HSE06+D3(BJ) gives molybdenum diselenide (MoSe2) in P2_1/m (remark: doubtful: it includes the strain energy of another functional's geometry) an energy of formation of -0.6 eV/atom. Measurements on MoSe2 (P63/mmc) find a formation enthalpy of -234.4 kJ/mol (298 K, fluorine combustion calorimetry). DD-PBE0 predicts that strontium molybdate (SrMoO4) in I4_1/amd has a calculated band gap of 6.9 eV. LDA predicts that yttrium tantalate (YTaO4) in Cmc2_1 has a calculated smallest direct gap of 3.697 eV. Experimentally, YTaO4 (C2/c) has an optical gap of 5.0 eV (single crystal, absorption edge from Tauc plots of polarized transmittance). SevenNet-l3i5+D3(BJ) (machine-learned potential) predicts that carbon dioxide (CO2) in P4_2/mnm has a volume of 14 Å³/atom. Experimentally, CO2 (Pa-3) has a volume of 14.82 Å³/atom (150 K, diffraction). GGA-PBEsol predicts that Fr9SbAs2 in Immm has an energy of formation of -0.2 eV/atom. LDA gives Ba3ZnTaNbO9 in P3m1 (on the lattice of Sr3ZnTaNbO9) a calculated smallest direct gap of 3.372 eV. r²SCAN gives V5MnSi2 in P-4m2 (ε_[001] = -0.75%, uniaxial) a mean transverse strain of 0.162 %. GGA-PBEsol gives Mg3Hg3S4Se2 in P3m1 a volume of 25 Å³/atom. SG4 predicts that Zr2Hf2S7Se in Cm (at 2 GPa) has a volume of 22 Å³/atom. GGA-PBEsol gives MnFe4Pt4Ni in P4mm (remark: doubtful) a refractive index at 589 nm of 3.298 and an extinction coefficient at 589 nm of 4.260. GGA-PBEsol gives BeHgCuS3 in Imm2 a volume of 18 Å³/atom. GGA-PBEsol gives La3Sb2Te in P6_3/mmc an energy of formation of -1.4 eV/atom. PET-OMat-S (machine-learned potential) predicts that HfCuPb in P6_3/mmc has a volume of 20 Å³/atom. AM05+U gives Sr2ZrTiO6 in P4/mmm a volume of 13 Å³/atom. r²SCAN gives Ti2WMoCo8 in P3m1 (strained +3.6% in shear between [0001] and [1-100]) (remark: doubtful) a net moment of 1.0 μB/atom. r²SCAN gives Zr5In2Sn in I4/mmm (on the lattice of Ti5In2Sn) a mean distance to the nearest neighbour of 2.944 Å and a mean distance from the Zr site to its 12 nearest neighbours of 2.967 Å. PET-OMat-S (machine-learned potential) predicts that TiFe4In in F-43m has an energy of formation of -0.1 eV/atom. r²SCAN predicts that KH2PO3Se in Cm (+1.2% shear strain between [100] and [010]) has a mean distance to the nearest neighbour of 1.522 Å, a shortest distance from P to its first shell of neighbours of 1.527 Å and a longest distance from P to its first shell of neighbours of 1.582 Å. GGA-PBEsol predicts that TaMnPtRh in I-4m2 has a bulk modulus of 236 GPa. GGA-PBEsol gives TiNb2Mo9 in Immm a volume of 16 Å³/atom. RPA@r²SCAN predicts that lead diselenide (PbSe2) in Fm-3m has an energy of formation of 0.1 eV/atom. r²SCAN predicts that Zr2Ta3Cr in R-3m (ε_[1-100] = +2.4%, uniaxial) has a volume of 19 Å³/atom. PET-OMat-S (machine-learned potential) predicts that K2SeCl4I2 in I4/mmm has a lowest optical phonon at the zone centre (negative if imaginary) of -45.56 cm⁻¹. LDA gives 1T-hafnium ditelluride a density of states within about 0.2 eV of the Fermi level of 0.319 states/eV per atom and a mean Fermi velocity of 5.570 10⁵ m/s.